Calculated properties

* antifluorite dipotassium telluride, +2% uniaxial strain along [001]: r²SCAN (remark: doubtful) hole eff. mass (directional harmonic avg.) 2.567 m0
* CsKH₂F₄ (I422): SCAN hole eff. mass (directional harmonic avg.) 2.865 m0
* 2H-zinc monosulfide, +1% biaxial strain in the (0001) plane: PBEsol hole eff. mass (directional harmonic avg.) 0.398 m0, total energy per atom referenced to zero strain 1.499 meV/atom, half-trace of the in-plane stress tensor (compression negative) 1.536 GPa [lab value: unstrained ZnS (P63mc): hole mass 1.4 m_e (along c, top)]
* InAl₂N₃ (I4̄m2): PBE hole eff. mass (directional harmonic avg.) 0.509 m0
* ScGaN₂ (R3̄m): optB86b-vdW (remark: doubtful) hole eff. mass (directional harmonic avg.) 0.631 m0
* zinc-blende CdS (F-43m), +2.4% biaxial strain in the (001) plane, other dimensions held: PBEsol hole eff. mass (directional harmonic avg.) 0.263 m0, half-trace of the in-plane stress tensor (compression negative) 2.812 GPa [lab value: unstrained CdS (phase not stated): hole mass 0.8 m_e (weighted average)]
* ScAlN₂ (R3m), +1.6% uniaxial strain along [1-100], other dimensions held: LDA (remark: doubtful) hole eff. mass (directional harmonic avg.) 2.148 m0
* MgAl2O4 spinel (Fd-3m), -3% biaxial strain in the (001) plane: TPSS (remark: doubtful) hole eff. mass (directional harmonic avg.) 1.988 m0
* NaGaTe₂ (I4̄2d): LDA hole eff. mass (directional harmonic avg.) 0.340 m0
* In2ScN3 (P-3m1): WC hole eff. mass (directional harmonic avg.) 0.407 m0
* defect chalcopyrite CdGa2S4 (I-4), at 6 GPa: TASK hole eff. mass (directional harmonic avg.) 0.451 m0 [lab value: CdGa2S4 (I-4) at ambient pressure: hole mass 0.59 m_e (single crystal, 10 K, analysis of measured exciton spectra)]
* antifluorite Li2Se (Fm-3m), at 6 GPa: PW91 hole eff. mass (directional harmonic avg.) 0.545 m0
* Y₂ScInN₄ (R3̄m): PBEsol hole eff. mass (directional harmonic avg.) 0.542 m0, Voigt–Reuss–Hill shear modulus 108.6 GPa, modulus of elasticity (Hill average) 271.5 GPa, second-order elastic constant C11 347.5 GPa, second-order elastic constant C12 106.4 GPa
* CdZnS₂ (P4̄m2): WC hole eff. mass (directional harmonic avg.) 0.308 m0
* RbLi₃I₄ (Pm3̄m): r²SCAN hole eff. mass (directional harmonic avg.) 0.805 m0
* 2H-elemental silicon, at 8 GPa: rSCAN hole eff. mass (directional harmonic avg.) 0.258 m0 [lab value: Si (phase not stated) at ambient pressure: hole mass 0.16 m_e (lowest hole mass)]
* K₂PtBr₄ (potassium bromoplatinite) (P4/mmm), -2% biaxial strain in the (001) plane: PBEsol hole eff. mass (directional harmonic avg.) 3.108 m0, total energy per atom referenced to zero strain 2.715 meV/atom, half-trace of the in-plane stress tensor (compression negative) -0.655 GPa
* ScInN₂ (R3m): PBEsol hole eff. mass (directional harmonic avg.) 0.924 m0, Voigt–Reuss–Hill shear modulus 45.87 GPa, modulus of elasticity (Hill average) 124.2 GPa, second-order elastic constant C11 229.7 GPa, second-order elastic constant C12 113.5 GPa
* GaAlN2 (P3m1): revTPSS hole eff. mass (directional harmonic avg.) 0.589 m0
* LiScS₂ (R3̄m): LDA hole eff. mass (directional harmonic avg.) 0.480 m0
* β-sodium azide: r²SCAN hole eff. mass (directional harmonic avg.) 2.120 m0
* CsNaS (P4/nmm), at 0.5 GPa: PBEsol hole eff. mass (directional harmonic avg.) 1.222 m0
* Ca2ZnN2 (I4/mmm), -0.8% biaxial strain in the (001) plane: PBE hole eff. mass (directional harmonic avg.) 0.798 m0, total energy per atom referenced to zero strain 1.284 meV/atom, half-trace of the in-plane stress tensor (compression negative) -1.342 GPa
* ZnSiN2 (R-3m), +0.8% biaxial strain in the (0001) plane: LDA hole eff. mass (directional harmonic avg.) 0.667 m0
* AlAs (aluminium arsenide), +1.6% biaxial strain in the (111) plane, other dimensions held: PBEsol hole eff. mass (directional harmonic avg.) 0.216 m0, total energy per atom referenced to zero strain 6.227 meV/atom, half-trace of the in-plane stress tensor (compression negative) 2.667 GPa
* TiSi2C3 (I-4m2), +2% biaxial strain in the (001) plane: PBE hole eff. mass (directional harmonic avg.) 0.758 m0, total energy per atom referenced to zero strain 8.692 meV/atom, half-trace of the in-plane stress tensor (compression negative) 6.199 GPa
* Ga2AlP2As (I-4m2): LDA hole eff. mass (directional harmonic avg.) 0.216 m0, Voigt–Reuss–Hill shear modulus 48.11 GPa, modulus of elasticity (Hill average) 121.7 GPa, second-order elastic constant C11 160.5 GPa, second-order elastic constant C12 35.36 GPa
* ScYGaN₃ (P3m1), on the lattice of ScInGaN3: PBE hole eff. mass (directional harmonic avg.) 0.619 m0
* HfSiC₂ (R3m), -2% uniaxial strain along [0001]: PBEsol (remark: doubtful) hole eff. mass (directional harmonic avg.) 1.286 m0
* MgCdSe2 (P3m1), on the lattice of MgZnSe2: GLLB-SC hole eff. mass (directional harmonic avg.) 0.459 m0
* Zn₂STe (P4̄m2): rev-vdW-DF2 hole eff. mass (directional harmonic avg.) 0.220 m0
* rock-salt SrSe (Fm-3m), +1.5% uniaxial strain along [001]: PBEsol hole eff. mass (directional harmonic avg.) 0.406 m0, Voigt–Reuss–Hill shear modulus 28.56 GPa, modulus of elasticity (Hill average) 70.23 GPa, total energy per atom referenced to zero strain 1.945 meV/atom, σ (uniaxial, tension positive) 1.406 GPa